| Compound | Space group | System | lab value | Functional | Remark | Result |
|---|---|---|---|---|---|---|
| Mn2PtPd5 | P4/mmm | (110) in-plane biaxial strain of +1.6% | - | PBEsol | - | out-of-plane strain ε⊥ for the (110) orientation -1.214 % |
| ordered In0.5Ga0.5Se | P4/ncc | - | - | HSE06 | - | calculated band-gap energy 0.00 eV |
| AuBS2 | I-42d | - | - | rSCAN | - | harmonic average of the effective mass of holes over crystal directions 0.677 m0 |
| MnZn3 | Pm-3m | - | volume 14.38 Å³/atom (diffraction) | WC | not the ground state | average volume per atom 13.1 Å^3/atom |
| NiCu2Sn | Pmmn | - | NiCu2Sn (alloy, Fm-3m): formation enthalpy -56.39 kJ/mol (298 K, tin solution drop calorimetry) | PBEsol | - | ΔHf -0.09 eV/atom |
| KSrCO3F | P-6m2 | -0.75% uniaxial deformation along [0001] | unstrained KSrCO3F (P-6m2): optical gap 6.36 eV (single crystal, UV transmission cut-off wavelength) | PBEsol | - | calculated lowest direct band-gap energy E_dir 4.183 eV |
| TiNbCo6 | P4/mmm | +1% uniaxial deformation along [001] | - | PBE | - | average DOS within approximately ±0.2 eV of the Fermi level 1.111 states/eV per atom |
| Cs4Au6S5 | P31m | - | - | r²SCAN | - | harmonic average of the effective mass of holes over crystal directions 2.913 m0 |
| MoP | P-6m2 | - | - | WC | - | in-plane ρλ product 12.51 10⁻¹⁶ Ω m²; bulk resistivity × MFP, c direction 8.974 10⁻¹⁶ Ω m² |
| potassium trifluorocobaltate(II) (KCoF3) | P4/mmm | pressure: 3 GPa | KCoF3 (P4/mmm) at ambient pressure: ordered moment 3.33 μB (powder, for Co, neutron diffraction) | PBEsol | - | average DOS within approximately ±0.4 eV of the Fermi level 0.678 states/eV per atom; largest on-site spin moment 2.576 μ_B |
| ordered BaZr0.5Ti0.5O3 | Fm-3m | - | - | RPBE | - | calculated lowest direct band-gap energy E_dir 2.360 eV |
| ZrNb3O8 | Pmm2 | - | - | SevenNet-0 (machine-learned potential) | - | ΔHf -2.54 eV/atom |
| Pb2SbBr | P3m1 | (0001) in-plane biaxial strain of +0.75% | - | PBE | - | strain-induced change in total energy 0.412 meV atom⁻¹; mean in-plane stress σ∥ (positive = tensile) 0.236 GPa |
| BaHf2O5 | C2/m | - | - | PBEsol | - | calculated lowest direct band-gap energy E_dir 3.788 eV |
| InScO3 | P6_3/mmc | - | - | PBE0 | - | calculated band-gap energy 4.42 eV |
| HfZrTi2S8 | P3m1 | - | - | r²SCAN | doubtful: the gap is so narrow that the bands may be inverted | harmonic average of the effective mass of holes over crystal directions 0.538 m0 |